Calculated properties

GLLB-SC predicts that ordered BeBr1.5I0.5 in Cm (remark: doubtful) has an orientationally averaged effective hole mass (harmonic average) of 3.590 m_e. MS-PBEl predicts that ReCoGe in P-62m (on the lattice of MnCoGe) has a net spin moment of 0.3 Bohr magnetons per atom. GFN1-xTB (tight binding) predicts that hcp Ru in P63/mmc has a volume of 14 A^3/atom. Measurements on it find a volume of 13.57 Å³/atom (diffraction). DFT-HSE06 predicts that CuScSe2 in P3m1 has an average electron effective mass of 0.75 m_e. DFT-r2SCAN predicts that Mo2Au in I4/mmm (at 10 GPa) has a volume of 16 A^3/atom. DFT-r2SCAN predicts that Hg4SnSe5 in R-3m has a D_calc of 8.977 g/cm3, a mean nearest-neighbor separation of 2.839 Å, a cell length a of 4.108 Å, a lattice constant c of 49.98 Å and a ⟨dNN⟩ (Hg site, 6-fold coordination) of 2.906 Å. DFT-r2SCAN gives GdAg2In in P4/mmm (P4/mmm order with 67% unlike pairs) (remark: doubtful: it includes the strain energy of another functional's geometry) a formation energy per atom of -0.2 eV/atom. DFT-PBEsol gives ordered In0.5Ga1.5AsBi in Pmm2 (on the lattice of InGa3As2Sb2) a theoretical electronic band gap of 0.0 eV. DFT-HSE06 gives LiS8 in Cm (at 4.5 GPa) a DOS near EF (about ±0.2 eV) of 0.147 states/eV per atom. HSEsol predicts that ReWCr10 in P-1 (+3% biaxial strain in the (001) plane, other dimensions held) has a DOS near EF (about ±0.4 eV) of 0.503 states/eV per atom, an E(ε) − E(0) of 46.10 meV atom⁻¹ and an avg. in-plane stress (+ = tension) of 19.73 GPa. DFT-PBEsol gives Y4Zn3Ga in R-3m (at 1 GPa) a volume of 22 A^3/atom. MACE-MPA-0 (machine-learned potential) predicts that γ-TiAl in P4/mmm (+1.5% uniaxial strain along [110]) has a lowest optical phonon frequency at Γ (imaginary shown as negative) of 223.0 cm-1.